Computed values

| Formula | Space group | Method | Result | observed |
|---|---|---|---|---|
| AuScO2 | R-3m, No. 166 | PET-OMat-S (machine-learned potential) | G_VRH 35.38 GPa; isotropic Young's modulus in the Voigt–Reuss–Hill (VRH) scheme 97.13 GPa; elastic modulus C11 181.6 GPa; elastic modulus C12 59.11 GPa; elastic modulus C13 101.1 GPa; elastic modulus C33 331.2 GPa | - |
| BaCaH4 | Pmn21, No. 31 | DFT-r2SCAN | average volume per atom 15.2 Å³/atom | - |
| CdS | P63mc, No. 186 | MACE-MPA-0 (machine-learned potential) | average volume per atom 26.3 Å³/atom | CdS (F-43m): volume = 24.81 Å³/atom (diffraction) |
| Al2AsSb | F-43m, No. 216 | DFT-PBEsol | direction-averaged hole mass mh (harmonic mean) 0.185 m0; G_VRH 32.92 GPa; isotropic Young's modulus in the Voigt–Reuss–Hill (VRH) scheme 83.67 GPa; Γ-point frequency of the computational cell's topmost phonon branch 361.7 cm^-1; ΔE relative to the P-4m2 configuration 6.870 meV per atom | - |
| RuNi2Si6 | P-3m1, No. 164 | MACE-MPA-0 (machine-learned potential) | formation energy -0.36 eV atom⁻¹ | - |
| InBPSb | Pmm2, No. 25 | SevenNet-l3i5 (machine-learned potential) | minimum optical phonon frequency ω_min at the Γ point (imaginary modes negative) 69.39 cm^-1 | - |
| YFeO3 | Pm-3m, No. 221 | PBE+U | largest local magnetic moment (spin contribution) 4.258 μB | - |
| TiMo2PtS8 | P3m1, No. 156 | PBE+D3(BJ) | theoretical density 5.405 g/cm3; average nearest-neighbor distance ⟨dNN⟩ 2.409 angstrom; cell length a 3.229 angstrom; c-axis length 23.52 angstrom; mean bond length between the Pt site and its 6 nearest neighbours 2.425 angstrom | - |